Simulation summary

r2SCAN meta-GGA run on Mo3CrCo2B4 [C2] finished: maximum on-site magnetic moment = 1.37 μB, μ_0M_s = 0.08 T, magnitude of the spin polarization at the Fermi level = 1 %, ferromagnetic stabilization energy relative to the lowest competing magnetic order = 25 meV per magnetic atom
PBEsol+DMFT at 600 K with a fixed double counting, paramagnetic run on Ti3O4 [Fd-3m], double counting: fixed, kelvin: 600 finished: DMFT gap in the paramagnetic phase = 0.0 eV, DMFT mass enhancement 1/Z = 1.7, DMFT-calculated electronic heat capacity coefficient per f.u. = 19.9 mJ/(mol K²), DMFT long-time local moment along one axis in the paramagnetic state, maximum over sites = 0.4 μB, maximum instantaneous local moment along a single axis (DMFT) = 1.51 μB
r2SCAN meta-GGA run on Mn4SiSe2 [I4/mmm] finished: calculated bandgap energy = 0.76 eV
PBEsol+DMFT at 600 K, paramagnetic run on MnTeO3 [Pnma] finished: maximum instantaneous local moment along a single axis (DMFT) = 4.87 μB, DMFT long-time local moment along one axis in the paramagnetic state, maximum over sites = 4.9 μB, calculated energy gap of the paramagnetic state from dynamical mean-field theory = 4.0 eV
DD-RSH-CAM with spin-orbit coupling run on CsCdBrCl2 [P4/mmm] finished: calculated bandgap energy = 4.22 eV
r2SCAN+U run on K3CoO4 [I-42m] finished: theoretical density = 2.77 g/cm^3, formation energy ΔEcp relative to the most competing phases = 102 meV per atom
r2SCAN+rVV10 run on Ti2Os2Be [I4/mmm] finished: atomic volume = 13.8 Å³/atom
DFT (PBE) run on cubic ZrH2 finished: atomic volume = 9.3 Å³/atom [experiment: ZrH2 (I4/mmm): volume = 9.09 Å³/atom (diffraction)]